Mg2OsH6 (Fm-3m), +2% biaxial strain in the (111) plane, other dimensions held / SevenNet-0 (machine-learned potential) / lowest optical phonon at the zone centre (negative if imaginary): 101.3 cm⁻¹
TiSO5 (Pnma), +0.8% biaxial strain in the (001) plane / DFT (PBEsol) / lattice constant a: 11.20 Å / lattice constant b: 5.297 Å / lattice constant c: 6.538 Å / density: 2.739 g/cm³ / mean distance to the nearest neighbour: 1.563 Å / shortest distance from S to its first shell of neighbours: 1.464 Å [measured: TiSO5 (Pnma): a = 10.953, b = 5.152, c = 6.426 Å (298 K, diffraction, on the paper's own axes); unstrained TiSO5 (orthorhombic, Pmn21): density 2.96 g/cm³]
Cd2SSe, two-dimensional crystal / DFT (PBE) (remark: doubtful) / electron affinity: 4.72 eV
PtTa2P3F3 (No. 8) / PBE+D3(BJ) / lattice constant a: 12.43 Å / lattice constant b: 2.744 Å / lattice constant c: 9.362 Å / density: 8.121 g/cm³ / mean distance to the nearest neighbour: 2.195 Å / β of the conventional cell: 115.1 °
fluorite-type HgF2 / PBE+D3(BJ) (remark: doubtful) / mean electronic relative permittivity: 3.920
Ni3Cd3S4 (No. 6) / PET-OMat-S (machine-learned potential) (remark: without LO-TO splitting) / highest zone-center phonon frequency: 405 cm⁻¹
FeS (No. 129) / rev-vdW-DF2 / formation energy: -0.62 eV per atom [measured: FeS (troilite, P-62c): formation enthalpy -100 kJ/mol (298.15 K)]
AuCuSnBi (P3m1), -2% biaxial strain in the (11-20) plane / SevenNet-l3i5 (machine-learned potential) (remark: without LO-TO splitting) / highest zone-center phonon frequency: 168 cm⁻¹
SnCaHf2O6 (No. 38) / DFT (PBE) (remark: doubtful: it includes the strain energy of another functional's geometry) / formation energy: -2.83 eV per atom
wurtzite MgTe (P63mc), at 3 GPa / HSE06 hybrid DFT / calculated band gap: 3.50 eV [measured: MgTe (β, wurtzite, P63mc) at ambient pressure: band gap 3.49 eV (direct)]
Ni2GeSi (No. 26) / PET-OMat-S (machine-learned potential) / shear modulus (Hill average): 56.52 GPa / Young's modulus (Hill average): 150.4 GPa
SnSi2 (I-4m2) / r2SCAN meta-GGA (remark: doubtful: it includes the strain energy of another functional's geometry) / formation energy: 0.15 eV per atom
ZnPt (No. 198) / DFT (PBEsol) / density of states within about 0.2 eV of the Fermi level: 0.403 states/eV per atom
PdFeCo3Ni3 (P4mm) / PET-OMat-S (machine-learned potential) / formation energy: 0.00 eV per atom
Li3AsO4 (No. 31) / SCAN / hole mass (harmonic mean over directions): 2.896 m_e
ZnSe (No. 129) / r2SCAN+D3(BJ) / volume: 22.0 Å³ per atom [measured: ZnSe (F-43m): volume 22.55 Å³/atom (diffraction)]
Pb5Se3Te2 (C2/m), -0.8% biaxial strain in the (0001) plane / DFT (PBEsol) / volume: 30.1 Å³ per atom
TaNbRh6 (P4/mmm) / PW91 / density of states within about 0.2 eV of the Fermi level: 0.544 states/eV per atom
NaNdBiI (No. 123) / DFT (PBE) (remark: doubtful: the run may have ended in a false, metastable or unconverged electronic or spin state) / density: 5.927 g/cm³ / mean distance to the nearest neighbour: 3.257 Å / lattice constant a: 4.607 Å / lattice constant c: 6.642 Å / mean distance from the Nd site to its 6 nearest neighbours: 3.279 Å
D019 Ti3Sn (No. 194), at a pressure of 12 GPa / DFT (PBEsol) / volume: 16.0 Å³ per atom
MgGaAlSe4 (No. 82), at a pressure of 4 GPa / HSE06 hybrid DFT / calculated smallest direct gap: 3.502 eV
Pb2TiSnO6 (No. 225) / revPBE (remark: doubtful: it includes the strain energy of another functional's geometry) / formation energy: -1.64 eV per atom
Y2NF2Br (No. 187) / HSE06@PBE / calculated smallest direct gap: 4.076 eV
Pb3Ge2Se5 (No. 166), at a pressure of 0.5 GPa / DFT (PBEsol) / lattice constant a: 4.131 Å / lattice constant c: 51.24 Å / density: 7.644 g/cm³ / mean distance to the nearest neighbour: 2.894 Å / shortest distance from Se to its first shell of neighbours: 2.814 Å / longest distance from Se to its first shell of neighbours: 3.022 Å
MgCdZn4O6 (No. 156) / DFT-LDA (remark: doubtful: it includes the strain energy of another functional's geometry) / formation energy: -1.71 eV per atom
InGa5S6 (No. 8) / PET-MAD-S 1.6+D3(BJ) (machine-learned potential) / volume: 22.1 Å³ per atom
trigonal BaSi2 (P-3m1), -4.5% biaxial strain in the (0001) plane, other dimensions held / DFT (PBE) / mean distance to the nearest neighbour: 2.642 Å / shortest distance from Si to its first shell of neighbours: 2.347 Å / longest distance from Si to its first shell of neighbours: 2.347 Å
Sc2TlBi3 (No. 187) / DFT (PBE) / density: 8.186 g/cm³ / mean distance to the nearest neighbour: 3.052 Å / lattice constant a: 4.642 Å / lattice constant c: 10.02 Å / mean distance from the Tl site to its 8 nearest neighbours: 3.347 Å
ZnHgSSe (No. 156) / Stillinger-Weber (force field) / volume: 24.0 Å³ per atom
trigonal Te, +0.8% (0001) biaxial strain / PET-MAD-S 1.6+D3(BJ) (machine-learned potential) / volume: 35.2 Å³ per atom [measured: unstrained Te (P3221): volume 33.77 Å³/atom (diffraction)]
InLiO (No. 93) / MACE-MPA-0 (machine-learned potential) (remark: without LO-TO splitting) / highest zone-center phonon frequency: 784 cm⁻¹
Ga5AlN6 (Cm) / SevenNet-l3i5 (machine-learned potential) / volume: 11.5 Å³ per atom